compound	space group	case	functional	result	experiment
K2MoS4	Pnma	-	r²SCAN+rVV10	net spin moment 0.00 μB per atom	-
BeSiAsP	Cc	-	r²SCAN+rVV10	net spin moment 0.00 μB per atom	-
ilmenite-type CuVO3	R-3	-	derived from the RPA on formation and cohesion (on r²SCAN's orbitals)	RPA formation energy per O atom -3.02 eV	-
CuZn2GaTe4	I-4	-	r2SCAN meta-GGA	calculated band gap 0.94 eV	-
α′-NaV2O5	-	u: 10.5, double counting: following, bands: pbesol, kelvin: 600	PBEsol+DMFT at 600 K with U = 10.5 eV, paramagnetic	energy gap from paramagnetic DMFT 0.0 eV; correlation-induced mass enhancement calculated with DMFT 2.00; coefficient of the T-linear electronic heat capacity per formula unit in DMFT 10.3 mJ/(mol K²); maximum persistent local moment μ_loc (one Cartesian component, paramagnetic DMFT) 0.40 Bohr magnetons; largest equal-time local moment ⟨m_z²⟩^(1/2) from dynamical mean-field theory (DMFT) 1.51 Bohr magnetons	NaV2O5 (Pmmn): optical gap 0.9 eV (single crystal, 300 K, ellipsometry)
cubic Co6Sn2B	Fm-3m, No. 225	-	r2SCAN meta-GGA	elastic shear modulus 60 GPa; Young's modulus 161 GPa	-
tetragonal Rb2AlH4F	P4/mmm, No. 123	-	r2SCAN meta-GGA	elastic shear modulus 15 GPa; Young's modulus 37 GPa	-
Tb3Te4	Pbam	-	r2SCAN meta-GGA	crystallographic density D_x 6.81 g/cm^3; energy above the convex hull of competing phases 23 meV per atom; total density of states (TDOS) at E_F 0.25 per eV per atom	-
hexagonal SiP2O7 (silicon pyrophosphate)	P6_3/m, No. 176	-	r²SCAN+rVV10	formation energy from the elements -2.54 eV/atom	-
orthorhombic YCr2B6	Immm, No. 71	-	GGA-PBEsol	K_0 246 GPa	-
Ca3(BO3)As	P63/mmc	-	r²SCAN+rVV10	crystallographic density D_x 3.16 g/cm^3; energy above the convex hull of competing phases -23 meV per atom; cohesive energy of the solid 5.73 eV/atom	-
monoclinic BaCuB2O5	C2, No. 5	transition: Curie	HSE06 fit to orders	θ_CW (HSE06, fit to magnetic configurations) 3 K	-
cubic Rb2KSbF6	Fm-3m, No. 225	-	r2SCAN meta-GGA	calculated band gap 4.40 eV	-
orthorhombic MnAl6	-	-	r2SCAN meta-GGA	crystallographic density D_x 3.39 g/cm^3; energy above the convex hull of competing phases 16 meV per atom; cohesive energy of the solid 3.66 eV/atom; total density of states (TDOS) at E_F 0.30 per eV per atom	density 3.31 g/cm³ (X-ray density, X-ray diffraction)
n = 2 Ruddlesden-Popper Na2LaTa2O7	-	-	r2SCAN meta-GGA	formation energy from the elements -2.95 eV/atom	-
monoclinic AgBO2 (silver metaborate)	Cc, No. 9	-	AFQMC on cohesion (against r²SCAN)	cohesive energy correction ΔE_coh from AFQMC -0.10 eV/atom	-